How well do first-principles methods describe CaGeO3 wollastonite (P-1)?

Volume: calculated: r2SCAN+rVV10 14.3 Å³/atom; PET-OMAD-S (machine-learned potential) 14.4 Å³/atom; GGA-PBEsol 14.44 Å³/atom; HSE 14.58 Å³/atom; rigid-ion Morse (force field) 14.44 Å³/atom; r²SCAN 14.47 Å³/atom; r2SCANh 14.39 Å³/atom | measured: 14.31 Å³/atom (diffraction)
Longitudinal speed of sound: calculated: r²SCAN 6.22 km/s | measured: 6.01 km/s (wollastonite)
Density: calculated: r2SCAN+rVV10 3.73 g/cm³; r²SCAN 3.69 g/cm³; r2SCANh 3.71 g/cm³; HSE 3.66 g/cm³ | measured: 3.75 g/cm³ (wollastonite type)
Bulk modulus: calculated: r²SCAN 88 GPa | measured: 82 GPa (wollastonite)
Transverse speed of sound: calculated: r²SCAN 3.34 km/s | measured: 3.31 km/s (wollastonite)
Formation energy: calculated: r2SCANh -2.535 eV/atom; r2SCAN+D3(BJ)-ATM -2.555 eV/atom; GGA-PBEsol -2.383 eV/atom; r2SCAN+rVV10 -2.566 eV/atom; SevenNet-0 (machine-learned potential) -2.376 eV/atom; r²SCAN -2.524 eV/atom; HSE -2.397 eV/atom; MACE-MPA-0 (machine-learned potential) -2.494 eV/atom | measured: -1280 kJ/mol, or -2.66 eV/atom (formation enthalpy, 298 K, thermochemical tables); -1285.3 kJ/mol, or -2.6642 eV/atom (formation enthalpy, triclinic, 298 K)